Calculated properties

Q: What does PBE+U give for YBO3 (Pnma) (at 3 gigapascals)?
A: The average volume per atom is 10.7 Å³ per atom.
When YBO3 (Cmcm) at ambient pressure is measured, the volume is 10.89 Å³/atom (diffraction).

Task: estimate the GGA-PBE result for B2 TiRh (Pm-3m).
Answer: average volume per atom 15.0 Å³ per atom
As measured, TiRh (P4/mmm) has a volume of 14.60 Å³/atom (diffraction).

Q: What does GGA-PBE give for TiNbSiGe (Pmm2) (-1% biaxial strain parallel to (001))?
A: The average volume per atom is 16.0 Å³ per atom.

Q: What does r2SCAN meta-GGA give for ordered PtNi3Ge0.5Si3.5 (Pm) (at 15 gigapascals)?
A: The average volume per atom is 12.0 Å³ per atom.

Q: What does GGA-PBE give for the indium vanadium carbide InVC2 (P3m1) (uniaxial strain ε = +2% along [0001])?
A: The average volume per atom is 14.2 Å³ per atom.

Task: estimate the r2SCAN meta-GGA result for GeScBiTe4 (I-4m2) (uniaxial strain ε = +3% along [001]).
Answer: average volume per atom 32.6 Å³ per atom

Q: What does PET-MAD-S 1.6 (machine-learned potential) give for the magnesium hafnium oxide Mg2HfO4 (Imma)?
A: The average volume per atom is 11.7 Å³ per atom.

Task: estimate the GGA-PBEsol result for W3Mo5N8 (P3m1) (at 4 GPa).
Answer: average volume per atom 9.8 Å³ per atom

Q: What does GGA-PBE give for BaPbZr2O6 (Cmmm)?
A: The average volume per atom is 14.9 Å³ per atom.

Task: estimate the GGA-PBEsol result for InGa2As3 (P3m1).
Answer: average volume per atom 24.6 Å³ per atom

Q: What does PET-OMat-S (machine-learned potential) give for the europium manganese antimonide EuMn2Sb2 (P3m1) (at 6 gigapascals)?
A: The average volume per atom is 21.7 Å³ per atom.
As measured, EuMn2Sb2 (P-3m1) at ambient pressure has a volume of 27.71 Å³/atom (diffraction).

Q: What does GGA-PBEsol give for intermetallic ZrCuAl4 (Cmme)?
A: The average volume per atom is 17.1 Å³ per atom.

Q: What does r2SCAN meta-GGA give for AgCu4 (C2/m)?
A: The average volume per atom is 12.7 Å³ per atom.

Q: What does AM05 give for SiC (Imm2)?
A: The average volume per atom is 10.7 Å³ per atom.
Experiment gives SiC (24-layer polytype, R3m) a volume of 10.37 Å³/atom (diffraction).

Q: What does MACE-MPA-0 (machine-learned potential) give for La2Mn2O3Se2 (I4/mmm) (uniaxial strain ε = -3% along [100])?
A: The average volume per atom is 18.6 Å³ per atom.

Q: What does MACE-MPA-0 (machine-learned potential) give for Sn4S3Se (Cmmm)?
A: The average volume per atom is 25.8 Å³ per atom.